DFT results

According to r²SCAN+rVV10, Ca(OH)2 (P-3m1) has a modulus of rigidity (G) of 25 GPa and an E of 63 GPa. Measurements on it find a shear modulus of 20.9 GPa (single crystal, Brillouin scattering) and a Young's modulus of 52.2 GPa (single crystal, Brillouin scattering).
At the r²SCAN+rVV10 level, K$_2$SbOF$_5$ (C2/m, monoclinic) shows a modulus of rigidity (G) of 16 GPa and an E of 40 GPa.
According to r²SCAN, ZrThO$_4$ (P2/c, monoclinic) has a modulus of rigidity (G) of 73 GPa and an E of 191 GPa.
According to GGA-PBEsol, MgLuCaLiS$_4$ (P2/m, monoclinic) has a modulus of rigidity (G) of 40 GPa and an E of 98 GPa.
At the r²SCAN level, Mg$_3$YSrLiN$_4$ (P2$_1$/m, monoclinic) shows a modulus of rigidity (G) of 86 GPa and an E of 206 GPa.
According to r²SCAN, VMnCo2 (Fm-3m) has a modulus of rigidity (G) of 106 GPa and an E of 268 GPa.
At the r²SCAN level, Ni9Rh2O13 (C2/m) shows a modulus of rigidity (G) of 72 GPa and an E of 188 GPa.
At the r²SCAN level, CaLaAlO4 (I4mm) shows a modulus of rigidity (G) of 90 GPa and an E of 230 GPa.